Relaxed structures from a DFT study of interstitial Cu in C (Fd-3m)

They can include metastable forms, forms that only their symmetry keeps from distorting, and reference structures, such as a clean host or a free molecule. Many lattices were held, and may come from another functional.

A supercell with the defect (64 C and 1 Cu atoms, charge -2, net moment 1 μB), relaxed in r2SCAN:
65
Lattice="0 0 7.1222 0 -7.1222 0 7.1222 0 0" pbc="T T T"
Cu 5.413 -0.927 0.215
C 3.98 -6.653 0.324
C 0.496 -6.622 0.41
C 2.235 -4.904 0.435
C 5.763 -4.938 0.436
C 0.421 -3.194 0.43
C 3.962 -3.163 0.417
C 2.231 -1.32 0.46
C 6.486 -2.654 1.243
C 3.147 -5.821 1.304
C 6.679 -5.79 1.344
C 4.823 -4.1 1.333
C 1.346 -4.028 1.321
C 3.132 -2.224 1.332
C 1.395 -0.361 1.341
C 6.444 -1.388 1.609
C 5.242 -0.695 1.897
C 2.285 -6.659 2.208
C 0.458 -4.903 2.226
C 3.974 -4.944 2.21
C 5.694 -3.3 2.236
C 2.203 -3.096 2.203
C 4.043 -1.399 2.333
C 0.501 -1.067 2.312
C 5.846 -6.607 2.395
C 1.372 -5.768 3.12
C 4.891 -5.766 3.15
C 3.098 -4.011 3.102
C 6.656 -4.043 3.122
C 1.295 -2.177 3.08
C 3.137 -0.457 3.119
C 4.884 -2.32 3.181
C 6.778 -0.299 3.292
C 4.012 -6.681 4.011
C 2.228 -4.878 4
C 5.784 -4.888 4.013
C 3.987 -3.158 4.023
C 0.414 -3.089 3.983
C 2.216 -1.328 3.975
C 0.511 -6.602 4.088
C 5.819 -1.338 4.06
C 3.12 -5.785 4.892
C 6.689 -5.728 4.886
C 1.317 -3.983 4.883
C 4.894 -4.027 4.883
C 3.066 -2.232 4.857
C 6.676 -2.22 4.925
C 4.899 -0.453 4.889
C 1.379 -0.437 4.89
C 5.834 -6.628 5.734
C 3.952 -1.383 5.735
C 2.229 -6.677 5.775
C 0.437 -4.877 5.774
C 4.008 -4.888 5.768
C 2.193 -3.107 5.787
C 5.755 -3.145 5.773
C 0.478 -1.303 5.777
C 4.747 -2.381 6.548
C 6.85 -0.284 6.526
C 4.887 -5.782 6.631
C 3.097 -0.44 6.64
C 1.36 -5.75 6.671
C 3.084 -4.025 6.673
C 6.665 -4.044 6.65
C 1.308 -2.213 6.703

A supercell with the defect (216 C and 1 Cu atoms, charge -2, net moment 1 μB), relaxed in r2SCAN:
217
Lattice="0 0 10.6834 0 -10.6834 0 10.6834 0 0" pbc="T T T"
Cu 8.976 -0.928 0.223
C 7.545 -10.206 0.31
C 0.498 -10.168 0.414
C 4.019 -10.237 0.445
C 5.795 -8.471 0.44
C 9.345 -8.466 0.44
C 2.256 -8.428 0.44
C 0.446 -6.684 0.442
C 4.009 -6.68 0.441
C 7.555 -6.699 0.439
C 2.227 -4.909 0.446
C 5.757 -4.924 0.438
C 9.322 -4.945 0.433
C 0.41 -3.205 0.427
C 7.522 -3.179 0.419
C 3.998 -3.113 0.445
C 5.806 -1.336 0.439
C 2.211 -1.318 0.465
C 6.716 -9.385 1.305
C 3.149 -9.32 1.337
C 1.348 -7.558 1.337
C 4.902 -7.575 1.329
C 8.456 -7.583 1.332
C 3.119 -5.79 1.331
C 6.644 -5.825 1.333
C 10.23 -5.809 1.332
C 8.375 -4.116 1.338
C 1.332 -4.035 1.327
C 4.887 -4.01 1.333
C 10.042 -2.662 1.254
C 3.106 -2.217 1.335
C 6.702 -2.237 1.336
C 4.914 -0.452 1.331
C 10.247 -9.331 1.353
C 1.392 -0.34 1.351
C 10.009 -1.39 1.622
C 8.806 -0.689 1.91
C 5.821 -10.261 2.215
C 2.275 -10.182 2.23
C 4.03 -8.452 2.222
C 7.579 -8.475 2.223
C 0.459 -8.44 2.235
C 2.235 -6.674 2.227
C 5.774 -6.697 2.221
C 9.344 -6.692 2.227
C 7.516 -4.962 2.223
C 0.441 -4.923 2.23
C 3.997 -4.892 2.222
C 2.196 -3.097 2.212
C 5.789 -3.122 2.224
C 4.012 -1.333 2.223
C 9.25 -3.316 2.25
C 7.606 -1.406 2.346
C 0.507 -1.058 2.33
C 9.416 -10.157 2.411
C 4.92 -9.356 3.108
C 1.37 -9.306 3.143
C 3.133 -7.559 3.117
C 6.675 -7.584 3.11
C 10.243 -7.56 3.127
C 1.338 -5.792 3.117
C 4.888 -5.791 3.114
C 8.441 -5.816 3.12
C 10.212 -4.07 3.137
C 3.099 -3.994 3.11
C 6.662 -4.034 3.121
C 1.303 -2.178 3.1
C 4.897 -2.228 3.114
C 6.695 -0.467 3.141
C 3.132 -0.43 3.115
C 8.467 -9.31 3.171
C 8.449 -2.33 3.196
C 10.345 -0.291 3.311
C 4.024 -10.237 4.003
C 7.576 -10.239 4.028
C 5.794 -8.466 4.003
C 2.25 -8.433 4.015
C 9.354 -8.428 4.043
C 0.451 -6.674 4.013
C 4.009 -6.672 4.005
C 7.561 -6.693 4.008
C 2.219 -4.889 4.001
C 5.773 -4.907 4.005
C 9.34 -4.936 4.028
C 0.419 -3.105 3.99
C 3.998 -3.113 4
C 2.228 -1.319 4.007
C 5.788 -1.344 4.015
C 0.514 -10.153 4.125
C 7.558 -3.173 4.051
C 9.386 -1.339 4.072
C 6.68 -9.352 4.902
C 3.134 -9.341 4.898
C 1.346 -7.552 4.905
C 4.9 -7.569 4.893
C 8.459 -7.558 4.911
C 3.114 -5.78 4.894
C 6.67 -5.797 4.894
C 10.235 -5.796 4.907
C 1.326 -3.996 4.884
C 4.885 -4.009 4.892
C 8.451 -4.04 4.921
C 3.11 -2.218 4.889
C 6.671 -2.244 4.909
C 10.247 -2.23 4.925
C 1.37 -0.421 4.939
C 4.901 -0.449 4.895
C 8.467 -0.449 4.919
C 10.259 -9.301 4.952
C 2.255 -10.229 5.803
C 5.788 -10.241 5.785
C 9.358 -10.229 5.804
C 4.014 -8.454 5.785
C 7.568 -8.458 5.788
C 0.457 -8.426 5.812
C 2.229 -6.665 5.788
C 5.784 -6.681 5.783
C 9.348 -6.673 5.79
C 0.441 -4.89 5.783
C 4 -4.894 5.784
C 7.56 -4.916 5.792
C 2.219 -3.11 5.78
C 5.773 -3.125 5.786
C 9.347 -3.128 5.799
C 0.461 -1.332 5.805
C 4.003 -1.334 5.776
C 7.565 -1.344 5.793
C 1.352 -9.335 6.682
C 4.9 -9.348 6.674
C 8.459 -9.342 6.675
C 3.12 -7.561 6.676
C 6.675 -7.569 6.673
C 10.242 -7.544 6.675
C 1.334 -5.775 6.675
C 4.891 -5.788 6.673
C 8.453 -5.797 6.671
C 3.106 -4.003 6.673
C 6.666 -4.019 6.67
C 10.235 -4.01 6.681
C 1.341 -2.222 6.684
C 4.877 -2.229 6.663
C 8.454 -2.235 6.678
C 6.67 -0.45 6.67
C 3.133 -0.442 6.674
C 10.247 -0.442 6.683
C 9.355 -8.43 7.54
C 5.759 -1.344 7.54
C 0.461 -10.226 7.556
C 4.009 -10.237 7.561
C 7.566 -10.241 7.555
C 5.787 -8.459 7.56
C 2.234 -8.45 7.57
C 0.445 -6.668 7.562
C 4.005 -6.675 7.565
C 7.564 -6.677 7.557
C 2.219 -4.888 7.566
C 5.777 -4.902 7.564
C 9.339 -4.916 7.552
C 0.439 -3.112 7.574
C 3.992 -3.117 7.565
C 7.552 -3.132 7.55
C 2.245 -1.329 7.557
C 9.347 -1.338 7.566
C 6.675 -9.35 8.442
C 10.247 -9.301 8.406
C 8.454 -7.558 8.434
C 10.234 -5.799 8.445
C 8.451 -4.041 8.427
C 6.633 -2.237 8.408
C 1.368 -0.446 8.434
C 4.882 -0.446 8.441
C 8.457 -0.447 8.432
C 3.125 -9.343 8.455
C 1.341 -7.553 8.451
C 4.897 -7.569 8.453
C 3.111 -5.781 8.454
C 6.668 -5.796 8.451
C 1.324 -4.005 8.462
C 4.88 -4.011 8.452
C 3.108 -2.224 8.463
C 10.228 -2.222 8.464
C 2.24 -10.227 9.344
C 5.768 -10.248 9.318
C 9.392 -10.18 9.279
C 4.012 -8.455 9.345
C 0.457 -8.435 9.333
C 7.572 -8.439 9.314
C 2.229 -6.672 9.343
C 5.78 -6.683 9.343
C 9.343 -6.688 9.337
C 0.433 -4.922 9.329
C 3.994 -4.897 9.344
C 7.552 -4.918 9.339
C 9.314 -3.156 9.319
C 5.765 -3.129 9.336
C 7.517 -1.385 9.287
C 0.464 -1.302 9.328
C 4.002 -1.335 9.349
C 2.206 -3.109 9.363
C 8.31 -2.392 10.105
C 10.408 -0.27 10.081
C 4.901 -9.354 10.229
C 1.375 -9.296 10.236
C 8.456 -9.323 10.184
C 3.128 -7.555 10.235
C 6.675 -7.577 10.226
C 10.239 -7.57 10.232
C 1.333 -5.793 10.232
C 4.881 -5.796 10.234
C 8.443 -5.815 10.227
C 10.219 -4.063 10.199
C 3.106 -4.004 10.24
C 6.633 -4.047 10.236
C 4.896 -2.228 10.237
C 3.115 -0.44 10.242
C 6.659 -0.443 10.187
C 1.295 -2.213 10.262

A supercell with the defect (64 C and 1 Cu atoms, charge -2, net moment 1 μB), relaxed in HSE06 with r2SCAN's correction to the forces for the k-mesh:
65
Lattice="0 0 7.0868 0 -7.0868 0 7.0868 0 0" pbc="T T T"
Cu 5.384 -0.931 0.215
C 3.961 -6.625 0.327
C 0.495 -6.594 0.411
C 2.225 -4.885 0.435
C 5.737 -4.918 0.435
C 0.423 -3.183 0.426
C 3.943 -3.154 0.418
C 2.221 -1.32 0.458
C 6.445 -2.643 1.229
C 3.13 -5.794 1.3
C 6.646 -5.765 1.34
C 4.797 -4.083 1.327
C 1.339 -4.01 1.317
C 3.117 -2.216 1.328
C 1.388 -0.363 1.335
C 6.411 -1.385 1.609
C 5.217 -0.695 1.894
C 2.274 -6.631 2.2
C 0.456 -4.883 2.216
C 3.954 -4.925 2.202
C 5.663 -3.287 2.227
C 2.194 -3.086 2.194
C 4.02 -1.399 2.321
C 0.504 -1.068 2.304
C 5.821 -6.576 2.384
C 1.364 -5.743 3.107
C 4.865 -5.739 3.137
C 3.082 -3.994 3.089
C 6.623 -4.025 3.108
C 1.289 -2.17 3.067
C 3.12 -0.458 3.106
C 4.861 -2.311 3.168
C 6.742 -0.303 3.279
C 3.993 -6.653 3.992
C 2.218 -4.859 3.982
C 5.756 -4.869 3.993
C 0.414 -3.08 3.963
C 3.968 -3.147 4.005
C 2.206 -1.328 3.955
C 5.791 -1.337 4.038
C 0.511 -6.574 4.07
C 3.05 -2.226 4.833
C 3.104 -5.759 4.87
C 6.656 -5.703 4.864
C 1.311 -3.967 4.86
C 4.87 -4.011 4.861
C 6.644 -2.214 4.903
C 4.874 -0.454 4.869
C 1.372 -0.439 4.868
C 2.219 -6.649 5.748
C 5.804 -6.6 5.705
C 0.438 -4.859 5.746
C 3.989 -4.869 5.741
C 5.731 -3.137 5.743
C 3.932 -1.38 5.705
C 0.479 -1.304 5.747
C 2.185 -3.097 5.759
C 4.719 -2.38 6.512
C 6.819 -0.285 6.494
C 4.863 -5.756 6.6
C 1.353 -5.726 6.639
C 3.068 -4.009 6.642
C 6.632 -4.028 6.62
C 3.081 -0.444 6.609
C 1.302 -2.207 6.671

A supercell with the defect (64 C and 1 Cu atoms, charge -2, net moment 1 μB), relaxed in PBEsol with r2SCAN's correction to the forces for the k-mesh:
65
Lattice="0 0 7.1099 0 -7.1099 0 7.1099 0 0" pbc="T T T"
Cu 5.414 -0.96 0.209
C 3.977 -6.651 0.329
C 0.496 -6.616 0.414
C 2.233 -4.903 0.437
C 5.757 -4.934 0.437
C 0.424 -3.193 0.429
C 3.955 -3.164 0.419
C 2.228 -1.325 0.46
C 6.464 -2.65 1.227
C 3.142 -5.815 1.305
C 6.668 -5.782 1.345
C 4.814 -4.096 1.332
C 1.345 -4.023 1.322
C 3.126 -2.223 1.333
C 1.393 -0.363 1.341
C 6.436 -1.385 1.613
C 5.226 -0.687 1.893
C 2.282 -6.652 2.209
C 0.459 -4.898 2.224
C 3.967 -4.94 2.21
C 5.683 -3.295 2.233
C 2.201 -3.096 2.201
C 4.032 -1.4 2.328
C 0.508 -1.07 2.314
C 5.839 -6.593 2.391
C 1.369 -5.761 3.117
C 4.88 -5.755 3.148
C 3.092 -4.007 3.099
C 6.645 -4.036 3.119
C 1.292 -2.177 3.076
C 3.129 -0.459 3.117
C 4.878 -2.317 3.177
C 6.763 -0.302 3.291
C 4.005 -6.674 4.005
C 2.225 -4.874 3.996
C 5.775 -4.884 4.006
C 3.98 -3.157 4.017
C 0.415 -3.089 3.975
C 2.212 -1.332 3.968
C 5.809 -1.34 4.049
C 0.513 -6.594 4.085
C 3.057 -2.233 4.848
C 3.114 -5.778 4.887
C 6.677 -5.722 4.881
C 1.314 -3.98 4.876
C 4.885 -4.025 4.877
C 6.665 -2.221 4.918
C 4.889 -0.455 4.884
C 1.376 -0.44 4.885
C 5.822 -6.623 5.726
C 3.943 -1.384 5.722
C 2.227 -6.67 5.768
C 0.439 -4.875 5.765
C 4.002 -4.887 5.761
C 2.191 -3.108 5.777
C 5.749 -3.148 5.76
C 0.481 -1.309 5.767
C 4.729 -2.389 6.526
C 6.84 -0.288 6.518
C 4.881 -5.778 6.625
C 6.654 -4.041 6.642
C 3.093 -0.447 6.633
C 1.357 -5.745 6.661
C 3.077 -4.023 6.663
C 1.306 -2.215 6.693
